Simulation summary

NaMnF4 in P2/c, no. 13 by DFT (r2SCAN) -> atomic volume 13 Å³/atom [lab value: NaMnF4 (P21/c): volume = 12.78 Å³/atom (diffraction)]